Computed values

Crystal & Symmetry & System & Functional & Remark & Highest Γ-point phonon frequency [cm^-1] & lab value \\
\hline
Ag$_2$HgCl$_2$Br$_2$ & C2, #5 & +3.38% shear, axes [001] and [010] & DFT (r2SCAN) & without LO-TO splitting & 218 & - \\
SnGe12Si3 & P3m1 & - & DFT (PBEsol) & without LO-TO splitting & 387 & - \\
Mg$_3$Hf$_3$NiPd$_5$ & Cmm2, #35 & P = 16 GPa & DFT (PBEsol) & without LO-TO splitting & 342 & - \\
AlInSbBi & Pmm2 & - & DFT (PBEsol) & without LO-TO splitting & 289 & - \\
Mn3Ga2Al & Cmmm & +4.5% shear strain between [010] and [001] & DFT (r2SCAN) & without LO-TO splitting & 332 & - \\
NaK$_2$Br$_3$ & I4/mmm, #139 & - & DFT (PBEsol) & without LO-TO splitting & 138 & - \\
TiNb$_4$ & C2/m, #12 & - & DFT (PBEsol) & without LO-TO splitting & 191 & - \\
K$_2$AcLuSe$_4$ & P2/m, #10 & - & DFT (PBEsol) & without LO-TO splitting & 162 & - \\
RhNiSi$_4$ & R$\bar{3}$m, #166 & - & hybrid DFT (HSE06) & without LO-TO splitting & 385 & - \\
SnCoGe & F$\bar{4}$3m, #216 & - & SOGGA & without LO-TO splitting & 212 & - \\
CrIrSe & Cmcm & - & HSE06+D3(BJ) & without LO-TO splitting & 381 & - \\
HP-clinoenstatite MgSiO$_3$ & - & - & DFT (r2SCAN) & without LO-TO splitting & 1073 & MgSiO3 (R-3): highest zone-centre phonon 802 cm⁻¹ (powder, 293 K, Raman spectroscopy) \\
SrAuSn & P6$_3$/mmc, #194 & - & MACE-MPA-0 (machine-learned potential) & without LO-TO splitting & 134 & - \\
Hg$_2$MgZn$_3$S$_6$ & Cm, #8 & +4.5% shear, axes [001] and [010] & DFT (r2SCAN) & without LO-TO splitting & 361 & - \\
TiPtSSe3 & Pm & - & r²SCAN+D3(BJ) & without LO-TO splitting & 420 & - \\
TaW$_3$Mo$_3$Al & R3, #146 & - & PET-OMAD-S (machine-learned potential) & without LO-TO splitting & 325 & - \\